Within GGA-PBEsol, the (100) surface of TiGeO4 (Pmn21) (8.7 Å film) is found to have an ionization energy of 6.48 eV.

Within LDA, a two-dimensional structure of WS2 (#194) (3-layer) is found to have an ionization energy of 5.31 eV. Experiment gives WS2 (R3m) an ionisation energy of 5.74 eV (film, 1 layer).

Within LDA, GeSi2N4(010) (#11) (4.4 Å thick) is found to have an ionization energy of 6.30 eV.

Within GGA-PBEsol, rhombohedral GeSe(11-20) (3.9 Å thick) is found to have an ionization energy of 4.88 eV. Experiment gives GeSe (orthorhombic (GeS-type, Pnma)) an ionisation energy of 5.47 eV (photoemission).

Within GGA-PBE, a two-dimensional structure of ordered W0.5Mo0.5O3 (#31) (2-layer) is found to have an ionization energy of 8.78 eV.

Within LDA, the (100) surface of GaBP2 (P-4m2) (15.8 Å film) is found to have an ionization energy of 4.79 eV.

Within HSEsol, LaZnSbO(100) (#129) (6.3 Å thick) is found to have an ionization energy of 3.23 eV.

Within GGA-PBEsol, PbCl2-type BaCl2(001) (18.7 Å thick) is found to have an ionization energy of 6.56 eV.

Within HSE06@PBE, the (001) surface of GaAlS3 (C2/m) (13.5 Å film) is found to have an ionization energy of 7.21 eV.

CuPt-ordered GaP0.5As0.5(11-20) (8.0 Å thick) was studied in r²SCAN, where its ionization energy equals 5.44 eV.

alpha-quartz SiO2(0001) (#154) (7.3 Å thick) was studied in GGA-PBEsol, where its ionization energy equals 8.51 eV. Experiment gives SiO2 (amorphous) an ionisation energy of 9.4 eV.

Within HSE06@PBE, a sheet of W2MoS4Se2 (Cm) (1 layer) (remark: doubtful) is found to have an ionization energy of 6.00 eV.